First-principles data

* L12 NiPt3: rSCAN calculated band gap 0.00 eV
* CaPbTi2O6 (space group Pmm2): DFT-LDA (remark: doubtful) direction-averaged hole mass m_h (harmonic mean) 1.390 m0
* Ti2W3 (space group No. 12): MACE-MPA-0 (machine-learned potential) lowest optical phonon frequency at Γ (imaginary shown as negative) 111.3 1/cm
* ordered KCl0.8I0.2 (space group No. 123): DFT-LDA calculated band gap 3.44 eV
* MgMn2Se4 (space group No. 227): SevenNet-0 (machine-learned potential) volume 23.1 Å^3/atom
* O6SnSr2Ti (space group No. 123), initially P4mm: r²SCAN+rVV10 (remark: doubtful: it includes the strain energy of another functional's geometry) energy per atom referenced to the P4/mmm structure -0.03 meV per atom
* InN (space group No. 216): PET-MAD-S 1.6 (machine-learned potential) volume 15.6 Å^3/atom; vs measured: InN (P63mc): volume = 15.39 Å³/atom (diffraction)
* ordered Si0.5Sn0.5 (space group No. 44): PET-OMat-S (machine-learned potential) volume 27.9 Å^3/atom